First-principles data

GeSi5 (P3m1, #156) by PET-OMAD-S (machine-learned potential) -> elastic constant C44 43.31 GPa, Poisson's ratio (Hill average) 0.258, Vickers hardness (empirical estimate) 7.354 GPa, longitudinal speed of sound in a polycrystal 7.184 km/s, transverse speed of sound in a polycrystal 4.106 km/s, elastic Debye temperature 497.0 K
half-Heusler MgCuSb by BEEF-vdW (remark: doubtful) -> mean Fermi velocity 6.664 10⁵ m/s
GeSi5C5Sn (P3m1, #156), under 20 GPa by PET-MAD-S 1.6 (machine-learned potential) -> volume 11.5 Å³ per atom
lithium cadmium phosphide LiCdP (P63mc, #186) by r²SCAN -> formation energy -0.51 eV per atom
Na2SrPbBr6 (R3) by HSE -> computed band gap 4.84 eV
VPt3 intermetallic (Fmmm, #69) by AM05 -> net magnetic moment 0.13 μB per atom [observed: VPt3 (Pm-3m): saturation moment per atom 0.025 μB (4.2 K, high-field magnetization to 150 kOe)]
Si3GeSn2 (P3m1), -2.25% biaxial strain in the (0001) plane by r²SCAN -> computed band gap 0.31 eV
lithium hafnium iridium silicide LiHfIrSi (F-43m, #216) by HLE17 (remark: doubtful) -> hole mass (harmonic mean over directions) 0.787 m_e
LaMgNi2Ga2 intermetallic (P-3m1, #164), under 9 GPa by BLYP -> volume 17.4 Å³ per atom
hafnium molybdenum titanium silicide HfMoTi2Si4 (Pm, #6) by PET-OMat-S (machine-learned potential) -> volume 15.2 Å³ per atom
CdIn2SiN4 (I-42m, #121) by TASK -> mean electron effective mass 0.17 electron masses
W2MoRu (Fm-3m) by PET-OMAD-S (machine-learned potential) -> longitudinal speed of sound in a polycrystal 5.059 km/s, transverse speed of sound in a polycrystal 2.236 km/s, elastic Debye temperature 304.1 K
Ba3GeSn2O9 (P-3m1), on the lattice of Ba3PbSn2O9 by SevenNet-0 (machine-learned potential) (remark: without LO-TO splitting) -> highest zone-center phonon frequency 595 cm⁻¹
La4TeSe3Cl4 (Fmm2) by r2SCAN+D3(BJ) -> density 4.520 g/cm³, mean distance to the nearest neighbour 2.901 Å, lattice constant a 8.944 Å, lattice constant b 11.58 Å, lattice constant c 15.07 Å, mean distance from Se to its 4 nearest neighbours 3.002 Å
Y2Pt2Ag intermetallic (Immm, #71) by r²SCAN -> formation energy -1.02 eV per atom
Nowotny–Juza LiZnN by SCAN -> volume 9.6 Å³ per atom [observed: volume 9.67 Å³/atom (diffraction)]
CdHgZn3S5 (R3m) by HSE -> lowest optical phonon at the zone centre (negative if imaginary) 28.18 cm⁻¹
sodium cadmium gallium oxide NaCd2GaO4 (I-42m, #121) by r2SCAN+rVV10 (remark: doubtful: it relaxed to a cell whose proportions differ from the given one's by over 8%) -> formation energy -1.63 eV per atom
barium strontium gold antimonide BaSrAuSb (F-43m, #216) by MACE-MPA-0 (machine-learned potential) -> shear modulus (Hill average) 15.10 GPa, Young's modulus (Hill average) 38.23 GPa, elastic constant C11 58.26 GPa, elastic constant C12 11.72 GPa, elastic constant C44 11.22 GPa, Poisson's ratio (Hill average) 0.266
SnZn4SSe4 (R3m) by HSE12s -> volume 24.8 Å³ per atom
lanthanum bismuth gallium oxide LaBiGa2O6 (R3, #146) by SevenNet-l3i5 (machine-learned potential) (remark: without LO-TO splitting) -> highest zone-center phonon frequency 635 cm⁻¹
MgHgS2 (I41/amd) by BEEF-vdW -> formation energy -0.68 eV per atom
PdAl2 (Fm-3m), +4.5% shear strain between [110] and [001] by r²SCAN -> mean distance to the nearest neighbour 2.536 Å, shortest distance from Pd to its first shell of neighbours 2.536 Å, longest distance from Pd to its first shell of neighbours 2.579 Å
Ni3In2Bi intermetallic (P6/mmm, #191) by GGA-PBEsol (remark: without LO-TO splitting) -> highest zone-center phonon frequency 235 cm⁻¹
YIrNiP2 (I-4m2) by MACE-MPA-0 (machine-learned potential) -> lowest optical phonon at the zone centre (negative if imaginary) 66.53 cm⁻¹
HfO2 (P-3m1) by TASK -> computed band gap 6.11 eV [observed: HfO2 (phase not stated): band gap 5.5 eV]
ordered Hf0.25Zr0.75N (Pmmm, #47) by SOGGA11 -> elastic Debye temperature 642.6 K
vanadium sulfide VS2 (P63mc, #186) by DFT-LDA -> net magnetic moment 0.00 μB per atom
tetragonal Ag2CdI4 (I-42m, #121) by HSE (remark: without LO-TO splitting) -> highest zone-center phonon frequency 139 cm⁻¹
Pt5Pd3 intermetallic (R-3m, #166) by GGA-PBEsol -> volume 14.8 Å³ per atom
rutile MoO2, +3.6% [110]/[001] shear strain by TM -> density of states within about 0.2 eV of the Fermi level 0.233 states/eV per atom, spin polarisation near the Fermi level 93.04 %, largest spin moment on one atom 1.812 μB, energy relative to the unstrained cell 4.383 meV/atom, shear stress 3.367 GPa
SiP (P-3m1, #164), ε_biax = +2% in the (0001) plane, all other strains zero by optB88-vdW -> computed band gap 0.42 eV [observed: unstrained SiP (Cmc21): band gap 1.71 eV]